formula	space group	case	functional	remark	result	lab value
LiOsF6	R-3	-	vdW-DF-C09	doubtful: it relaxed to a cell whose proportions differ from the given one's by over 8%	formation energy -2.22 eV per atom	-
Zr4S7Se	P3m1	Ta substituting for Zr (site 2 of 4), 1 in 12	vdW-DF-cx	-	calculated gap between filled and empty levels 0.000 eV	-
HP3-SiS2	-	Rh on the Si site, 1 out of 8	TPSS	-	calculated widest gap near the Fermi level 1.508 eV; calculated gap between filled and empty levels 0.000 eV	-
RbICl	P-1	Ba substituting for Rb, 1 in 10	PET-OMat-S (machine-learned potential)	-	substitution energy -1.95 eV	-
Ti4Co3Pd	R-3m	neutral Co-site vacancy (14-fold site), 32-atom host supercell, chemical potentials taken from the elemental phases	r2SCAN	doubtful	formation energy 1.64 eV	-
Al6PAsSb4	P1	Sn on the Al site (site 6 of 6), 1 out of 24	PET-OMat-S (machine-learned potential)	-	substitution energy 1.00 eV	-
A15 Ta3Pt	-	Pd on the Pt site, 1 out of 8	r2SCAN	-	density of states within about 0.4 eV of the Fermi level 0.954 states/eV per atom	-
AuIn2	P31m	Pt on the Au site (site 1 of 2), 1 out of 9	PET-OMat-S (machine-learned potential)	-	substitution energy -0.71 eV	-
LiNbO3-type ZnTiO3	R3c	Mo on the Ti site, 1 out of 8	PBEsol	-	net spin moment of the cell 1.999 μB	-
MgNbCo2	-	(110) film, around 11 Å in thickness	HSE06	-	net magnetic moment 0.49 μB per atom	-
La2Ni2Au	Cmmm	Ba on the La site, x_Ba = 25%	WC	-	density of states within about 0.4 eV of the Fermi level 0.779 states/eV per atom	-
LaPdCuSn2	P4/nmm	(100)-oriented surface, 4.5 Å thick film	PBEsol	-	work function 4.15 eV	-
SrCa3Mg	Pm-3m	-	r2SCAN	-	lattice constant a 8.516 Å	-
Ti5NbRu6	Immm	(001)-oriented surface, 13.0 Å thick film	r2SCAN	-	density of states within about 0.2 eV of the Fermi level 0.602 states/eV per atom	-
Ru2B3	P63/mmc	-	r2SCAN	-	lattice constant a 2.909 Å; lattice constant c 12.78 Å	a = 2.905, c = 12.816 Å (neutron powder diffraction)
Mg11YCu	C2/m	-	r2SCAN+SOC	doubtful	density of states within about 0.4 eV of the Fermi level 0.458 states/eV per atom	-
La3Ag2Zn	P4/mmm	(110) surface, 5.3 Å film	r2SCAN+SOC	-	calculated band gap 0.00 eV	-
Hf2PdCu	P4/mmm	(110)-oriented surface, 9.2 Å thick film	PBEsol	-	work function 4.03 eV	-
Y4Rh3Pd	P4/mmm	neutral antisite Pd on the Rh sublattice (site 2 of 3), 32-atom host supercell, chemical potentials taken from the elemental phases	PET-MAD-S 1.6 (machine-learned potential)	-	formation energy -0.11 eV	-
Tl2MnGeCl6	R-3	neutral antisite Ge on the Tl sublattice, calculated in a cell of 30 atoms	r2SCAN	not the ground state	calculated widest gap near the Fermi level 1.018 eV; calculated gap between filled and empty levels 0.879 eV	-
FeIr6Pt	P4/mmm	-	LDA	-	density of states within about 0.4 eV of the Fermi level 1.184 states/eV per atom; spin polarisation near the Fermi level 12.87 %; largest spin moment on one atom 1.736 μB	-
FrZnAs	P63/mmc	In on the Zn site, 1 out of 8	optPBE-vdW	doubtful	net spin moment of the cell 0.112 μB; largest spin moment on one atom 0.015 μB	-
ScRuGa5	P4/mmm	-	r2SCAN	-	lattice constant a 4.206 Å; lattice constant c 6.668 Å	-
Sc3ZrPd12	P4/mmm	neutral Sc-site vacancy (site 2 of 2), 32-atom host supercell, chemical potentials taken from the elemental phases	PET-OMAD-S (machine-learned potential)	-	formation energy 4.91 eV	-